Simulation summary

We ran DFT (PBE) on Fe3Co2Ni [Cmmm] (-0.5% uniaxial strain along [010]) and found that its lattice parameter a is 3.884 Å, its lattice constant b is 11.64 Å, its unit-cell edge length c is 3.042 Å, its density is 8.308 g cm⁻³, its mean nearest-neighbour (NN) spacing is 2.456 Å and its shortest Co–X distance (X in the first shell) is 2.444 Å.

In the lab, LaCsS2 (R-3m) shows a = 4.306, c = 24.08 Å (α-NaFeO2 type, X-ray diffraction). When LaCsS₂ [R3̄m] is calculated with DFT (PBEsol), the lattice parameter a is 4.283 Å, the unit-cell edge length c is 23.77 Å, the density is 4.431 g cm⁻³, the mean nearest-neighbour (NN) spacing is 3.041 Å, the shortest Cs–X distance (X in the first shell) is 3.492 Å and the longest Cs–X distance (X = first-shell neighbor) is 3.492 Å.

We ran PBE+U on Cu₅AgEu [Pnma] and found that its lattice parameter a is 8.473 Å, its lattice constant b is 5.059 Å and its unit-cell edge length c is 10.58 Å.

When SnCdBa₂H₈ [P4mm] is calculated with PBE+D3(BJ), the lattice parameter a is 4.142 Å, the unit-cell edge length c is 10.16 Å, the density is 4.894 g cm⁻³, the mean nearest-neighbour (NN) spacing is 2.199 Å, the shortest Ba–X distance (X in the first shell) is 2.549 Å and the longest Ba–X distance (X = first-shell neighbor) is 2.968 Å.

When NbW [Pm3̄m] (at 4 GPa) is calculated with DFT (PBE), the lattice parameter a is 3.220 Å, the density is 13.77 g cm⁻³ and the mean nearest-neighbour (NN) spacing is 2.789 Å.

We ran PBE+D3(BJ) on Ga₂In₆Se₅S₃ [Pm] and found that its lattice parameter a is 6.766 Å, its lattice constant b is 3.896 Å, its unit-cell edge length c is 16.44 Å, its density is 5.056 g cm⁻³, its mean nearest-neighbour (NN) spacing is 2.522 Å and its lattice angle β of the conventional cell is 90.63 degrees.

Experimentally, CuSn (P63/mmc) has a = 4.198, c = 5.096 Å (NiAs type, 298 K). We ran DFT (PBE) on NiAs-type CuSn and found that its lattice parameter a is 4.201 Å, its unit-cell edge length c is 5.070 Å, its density is 7.810 g cm⁻³, its mean nearest-neighbour (NN) spacing is 2.636 Å, its shortest Sn–X distance (X in the first shell) is 2.737 Å and its longest Sn–X distance (X = first-shell neighbor) is 2.737 Å.

When Ge₃Si₂ [R3̄m] (+2.4% biaxial strain in the (0001) plane) is calculated with DFT (PBEsol), the lattice parameter a is 4.031 Å, the unit-cell edge length c is 47.77 Å, the density is 4.061 g cm⁻³, the mean nearest-neighbour (NN) spacing is 2.415 Å, the shortest Si–X distance (X in the first shell) is 2.399 Å and the longest Si–X distance (X = first-shell neighbor) is 2.448 Å.

We ran PBE+D3(BJ) on BiSbS₂ [P3m1] (+1.2% biaxial strain in the (0001) plane) and found that its lattice parameter a is 4.099 Å, its unit-cell edge length c is 21.37 Å, its density is 6.326 g cm⁻³, its mean nearest-neighbour (NN) spacing is 2.794 Å, its shortest S–X distance (X in the first shell) is 2.725 Å and its longest S–X distance (X = first-shell neighbor) is 2.993 Å.

In the lab, unstrained SiO2 (phase not stated) shows a density of 2.65 g/cm³ (crystalline). We ran DFT (PBEsol) on silicon(IV) oxide [C2] (-3% uniaxial strain along [010]) and found that its lattice parameter a is 7.735 Å, its lattice constant b is 11.63 Å, its unit-cell edge length c is 4.960 Å, its density is 1.958 g cm⁻³, its mean nearest-neighbour (NN) spacing is 1.620 Å and its shortest O–X distance (X in the first shell) is 1.610 Å.

We ran DFT (PBEsol) on TaVS5 [P2/m] and found that its lattice parameter a is 4.616 Å, its lattice constant b is 4.121 Å, its unit-cell edge length c is 14.78 Å, its density is 4.635 g cm⁻³, its mean nearest-neighbour (NN) spacing is 2.290 Å and its lattice angle β of the conventional cell is 90.92 degrees.

When InVCSn [P3m1] is calculated with DFT (PBE), the lattice parameter a is 3.486 Å, the unit-cell edge length c is 7.593 Å, the density is 6.160 g cm⁻³, the mean nearest-neighbour (NN) spacing is 2.159 Å, the shortest Sn–X distance (X in the first shell) is 2.874 Å and the longest Sn–X distance (X = first-shell neighbor) is 2.896 Å.

We ran DFT (PBEsol) on Zn₂CdMg₃O₆ [Cm] and found that its lattice parameter a is 17.32 Å, its lattice constant b is 3.307 Å, its unit-cell edge length c is 5.248 Å, its density is 4.554 g cm⁻³, its mean nearest-neighbour (NN) spacing is 1.984 Å and its lattice angle β of the conventional cell is 90.32 degrees.

Experimentally, ZrCl4 (P2/c) has a = 6.361, b = 7.407, c = 6.256 Å (X-ray diffraction, on the paper's own axes). Experimentally, unstrained ZrCl4 (monoclinic, P2/c) has a density of 2.8 g/cm³. We ran PBE+D3(BJ) on ZrCl4 [P2/c] (+2.4% biaxial strain in the (010) plane) and found that its lattice parameter a is 6.477 Å, its lattice constant b is 7.289 Å, its unit-cell edge length c is 6.357 Å, its density is 2.722 g cm⁻³, its mean nearest-neighbour (NN) spacing is 2.401 Å and its shortest Zr–X distance (X in the first shell) is 2.327 Å.

Experimentally, unstrained Bi (R-3m) has a = 4.546, c = 11.853 Å (powder XRD). Experimentally, unstrained Bi (native bismuth, R-3m) has a density of 9.8 g/cm³. When rhombohedral elemental bismuth [R3̄m] (+0.75% biaxial strain in the (0001) plane) is calculated with DFT (PBEsol), the lattice parameter a is 4.558 Å, the unit-cell edge length c is 11.53 Å, the density is 10.04 g cm⁻³, the mean nearest-neighbour (NN) spacing is 3.086 Å, the shortest Bi–X distance (X in the first shell) is 3.086 Å and the longest Bi–X distance (X = first-shell neighbor) is 3.449 Å.

We ran DFT (PBEsol) on NbTiO₄ [I4̄m2] (-1.2% biaxial strain in the (001) plane) and found that its lattice parameter a is 3.854 Å, its unit-cell edge length c is 9.790 Å, its density is 4.676 g cm⁻³, its mean nearest-neighbour (NN) spacing is 1.973 Å, its shortest O–X distance (X in the first shell) is 1.973 Å and its longest O–X distance (X = first-shell neighbor) is 2.024 Å.

We ran DFT (PBE) on FeAgOSe [R3m] and found that its lattice parameter a is 3.217 Å, its unit-cell edge length c is 20.29 Å, its density is 7.084 g cm⁻³ and its mean nearest-neighbour (NN) spacing is 2.338 Å.

As measured, unstrained SrNb2O6 (monoclinic, P21/c) has a density of 5.11 g/cm³ (298 K). When strontium metaniobate [P4/mmm] (+1.5% biaxial strain in the (001) plane) is calculated with DFT (PBEsol), the lattice parameter a is 3.983 Å, the unit-cell edge length c is 7.892 Å, the density is 4.899 g cm⁻³, the mean nearest-neighbour (NN) spacing is 2.053 Å, the shortest Sr–X distance (X in the first shell) is 2.708 Å and the longest Sr–X distance (X = first-shell neighbor) is 2.817 Å.

When Mo₂SSe₂Te [Pm] (-3% uniaxial strain along [010]) is calculated with r2SCAN+D3(BJ), the lattice parameter a is 5.784 Å, the lattice constant b is 3.224 Å, the unit-cell edge length c is 13.26 Å, the density is 6.844 g cm⁻³, the mean nearest-neighbour (NN) spacing is 2.506 Å and the shortest S–X distance (X in the first shell) is 2.403 Å.

When PbCdSSe [R3m] (+0.5% biaxial strain in the (11-20) plane) is calculated with DFT (PBEsol), the lattice parameter a is 4.086 Å, the unit-cell edge length c is 20.02 Å, the density is 7.449 g cm⁻³, the mean nearest-neighbour (NN) spacing is 2.813 Å, the shortest Pb–X distance (X in the first shell) is 2.963 Å and the longest Pb–X distance (X = first-shell neighbor) is 3.015 Å.

As measured, unstrained Sb (trigonal, R-3m) has a = 4.307, c = 11.273 Å. As measured, unstrained Sb (α, R-3m) has a density of 6697 kg/m³ (298 K). We ran DFT (PBEsol) on rhombohedral elemental antimony (-1.5% biaxial strain in the (0001) plane) and found that its lattice parameter a is 4.262 Å, its unit-cell edge length c is 11.25 Å, its density is 6.858 g cm⁻³, its mean nearest-neighbour (NN) spacing is 2.917 Å, its shortest Sb–X distance (X in the first shell) is 2.917 Å and its longest Sb–X distance (X = first-shell neighbor) is 3.289 Å.

When BiAgCs₂IBr₅ [I4mm] (at 6 GPa) is calculated with DFT (PBEsol), the lattice parameter a is 7.536 Å, the unit-cell edge length c is 10.96 Å, the density is 5.919 g cm⁻³, the mean nearest-neighbour (NN) spacing is 2.855 Å, the shortest Br–X distance (X in the first shell) is 2.568 Å and the longest Br–X distance (X = first-shell neighbor) is 2.749 Å.

In experiments on unstrained AlBaBO3F2 (P-62c), a = 4.888, c = 9.403 Å (single crystal, 296 K, single-crystal X-ray diffraction). When AlBaBO₃F₂ [P6̄2c] (+0.75% uniaxial strain along [0001]) is calculated with DFT (r2SCAN), the lattice parameter a is 4.882 Å, the unit-cell edge length c is 9.416 Å, the density is 4.462 g cm⁻³, the mean nearest-neighbour (NN) spacing is 1.730 Å, the shortest O–X distance (X in the first shell) is 1.374 Å and the longest O–X distance (X = first-shell neighbor) is 1.374 Å.

We ran DFT (r2SCAN) on GaAuTe₂ [P3̄m1] and found that its lattice parameter a is 4.054 Å, its unit-cell edge length c is 6.995 Å, its density is 8.703 g cm⁻³ and its mean nearest-neighbour (NN) spacing is 2.913 Å.

When Pt₂GeSi [Pm] (at 6 GPa) is calculated with DFT (PBEsol), the lattice parameter a is 5.629 Å, the lattice constant b is 3.596 Å, the unit-cell edge length c is 11.91 Å, the density is 13.52 g cm⁻³, the mean nearest-neighbour (NN) spacing is 2.438 Å and the shortest Pt–X distance (X in the first shell) is 2.393 Å.

We ran DFT (PBE) on Ga₃Ni₁₄TbTm [R3m] and found that its lattice parameter a is 8.296 Å and its unit-cell edge length c is 12.33 Å.

When CuAg [P4/mmm] (+1.5% uniaxial strain along [001]) is calculated with DFT (r2SCAN) (remark: doubtful: the k-mesh, or the interpolation on it, may be too coarse), the lattice parameter a is 2.758 Å and the unit-cell edge length c is 3.810 Å.

When ZrHfSr₂O₆ [P4/mmm] is calculated with DFT (PBEsol), the lattice parameter a is 4.119 Å, the unit-cell edge length c is 8.239 Å, the density is 6.425 g cm⁻³ and the mean nearest-neighbour (NN) spacing is 2.230 Å.

When VW₃S₈ [Imm2] (+0.5% uniaxial strain along [100]) is calculated with PBE+D3(BJ), the lattice parameter a is 3.167 Å, the lattice constant b is 23.83 Å, the unit-cell edge length c is 5.457 Å, the density is 6.927 g cm⁻³, the mean nearest-neighbour (NN) spacing is 2.381 Å and the shortest W–X distance (X in the first shell) is 2.381 Å.

We ran DFT (PBE) on CdSiNSb [P3m1] (-0.75% uniaxial strain along [1-100]) and found that its lattice parameter a is 3.893 Å, its unit-cell edge length c is 6.571 Å, its density is 5.291 g cm⁻³, its mean nearest-neighbour (NN) spacing is 2.090 Å, its shortest Si–X distance (X in the first shell) is 1.711 Å and its longest Si–X distance (X = first-shell neighbor) is 1.711 Å.

We ran DFT (r2SCAN) on SnSi₃CGe₃ [Pmm2] and found that its lattice parameter a is 3.759 Å, its lattice constant b is 7.710 Å, its unit-cell edge length c is 5.349 Å, its density is 4.638 g cm⁻³, its mean nearest-neighbour (NN) spacing is 2.218 Å and its shortest Sn–X distance (X in the first shell) is 2.541 Å.

We ran DFT-LDA on GaAl3N4 [P3m1] (-0.8% uniaxial strain along [0001]) and found that its lattice parameter a is 3.115 Å, its unit-cell edge length c is 9.932 Å, its density is 4.113 g cm⁻³, its mean nearest-neighbour (NN) spacing is 1.886 Å, its shortest Al–X distance (X in the first shell) is 1.882 Å and its longest Al–X distance (X = first-shell neighbor) is 1.887 Å.